Simulation summary

HSE predicts that Ca3Al2TiSi3O13F2 (P-1) has a calculated VBM–CBM gap of 4.9 eV.
HSE gives ZnInGaO$_{4}$ (R3m) a calculated VBM–CBM gap of 3.0 eV. In the lab, ZnInGaO4 (R-3m) shows a band gap of 3.27 eV (powder, optical gap).